{"compound": "Mg₂BaN₂O₈", "space_group": "P3̄, No. 147", "method": "PBEsol", "volume [Å³/atom]": 13.3}
{"compound": "PdCo₆Fe", "space_group": "P3m1, No. 156", "method": "r2SCAN", "volume [Å³/atom]": 11.5}
{"compound": "Mo₃Ta₂Ti", "space_group": "P4/mmm, No. 123", "method": "r2SCAN", "volume [Å³/atom]": 16.4}
{"compound": "Hf₃In₄O₁₂", "space_group": "P1, No. 1", "method": "PBEsol", "volume [Å³/atom]": 12.2}
{"compound": "TlAuBr₄", "space_group": "C2/m, No. 12", "method": "rVV10", "volume [Å³/atom]": 33.0}
{"compound": "TaNbCr2B4", "space_group": "Cm", "method": "PBEsol", "volume [Å³/atom]": 9.7}
{"compound": "Ca2CoMoO6", "space_group": "I4/m", "method": "r2SCAN", "volume [Å³/atom]": 11.5}
{"compound": "FeCoPt5Ni3", "space_group": "Cm", "method": "EAM (force field)", "volume [Å³/atom]": 12.7}
{"compound": "SnCaS₂", "space_group": "P4/mmm, No. 123", "method": "PBEsol+D3(BJ)", "volume [Å³/atom]": 22.6}
{"compound": "Cu₂Co₂MoNb₃", "space_group": "P4mm, No. 99", "method": "SevenNet-l3i5 (machine-learned potential)", "volume [Å³/atom]": 14.3}
{"compound": "CdI2-type SiS₂", "space_group": "P3̄m1, No. 164", "method": "r²SCAN+rVV10", "volume [Å³/atom]": 18.3, "experiment": "SiS2 (I-42d): volume 21.34 Å³/atom (diffraction)"}
{"compound": "Bi₄GaAl₃Cd₄Te₄", "space_group": "R3m, No. 160", "method": "PBEsol", "volume [Å³/atom]": 32.8}
{"compound": "CrV₅", "space_group": "P6₃/mmc, No. 194", "method": "PBEsol", "volume [Å³/atom]": 13.0}
{"compound": "PtSCl₂", "space_group": "P1̄, No. 2", "method": "rev-vdW-DF2", "remark": "doubtful: two programs disagree under rev-vdW-DF2", "volume [Å³/atom]": 22.5}
{"compound": "IrV₅", "space_group": "Cmmm, No. 65", "method": "PBEsol", "volume [Å³/atom]": 13.0}
{"compound": "Zn₂Co₆C", "space_group": "P4/mmm, No. 123", "method": "SevenNet-0 (machine-learned potential)", "volume [Å³/atom]": 11.0}
{"compound": "Cd₆SO₅", "space_group": "R3, No. 146", "method": "r2SCAN", "volume [Å³/atom]": 17.6}
{"compound": "B8 AlAs", "method": "rSCAN", "volume [Å³/atom]": 18.0, "experiment": "AlAs (F-43m): volume 22.67 Å³/atom (diffraction)"}
{"compound": "Pd₇Fe₅", "space_group": "C2/m, No. 12", "method": "PBEsol", "volume [Å³/atom]": 13.5}
{"compound": "CuY₃O₆", "space_group": "P1̄, No. 2", "method": "HSE06", "volume [Å³/atom]": 12.8}
{"compound": "Ti₃Nb₂C₅", "space_group": "C2/m, No. 12", "method": "r2SCAN", "volume [Å³/atom]": 10.6}
{"compound": "Ga2SiSe", "space_group": "I-42d", "method": "HSE06", "volume [Å³/atom]": 23.2}
{"compound": "ordered MgSe₀.₂Te₀.₈", "space_group": "I4̄m2, No. 119", "method": "r2SCAN", "volume [Å³/atom]": 32.1}
{"compound": "V₂Se₃SH₂", "space_group": "Pm, No. 6", "method": "r²SCAN+D3(BJ)", "volume [Å³/atom]": 14.5}
{"compound": "AlCuPtMn", "space_group": "F4̄3m, No. 216", "method": "SevenNet-0 (machine-learned potential)", "volume [Å³/atom]": 14.0}
{"compound": "HfMoSb4", "space_group": "Cm", "method": "r2SCAN", "volume [Å³/atom]": 23.1}
{"compound": "ordered RuGe₀.₅Si₀.₅", "space_group": "P2₁, No. 4", "method": "PET-MAD-S 1.6 (machine-learned potential)", "volume [Å³/atom]": 13.8}
{"compound": "RbBrF₆", "space_group": "R3̄m, No. 166", "method": "SevenNet-l3i5 (machine-learned potential)", "volume [Å³/atom]": 16.8}
{"compound": "HfPtZn", "space_group": "P21/m", "method": "r2SCAN", "volume [Å³/atom]": 17.0}
{"compound": "Cu₅CoTi₆", "space_group": "C2/m, No. 12", "method": "EAM (force field)", "volume [Å³/atom]": 14.6}
{"compound": "SrO", "space_group": "P6₃/mmc, No. 194", "method": "HSE06", "volume [Å³/atom]": 20.2, "experiment": "SrO (Fm-3m): volume 14.99 Å³/atom (diffraction)"}
{"compound": "RuCuNiPt", "space_group": "Imm2, No. 44", "method": "MACE-MPA-0 (machine-learned potential)", "volume [Å³/atom]": 13.2}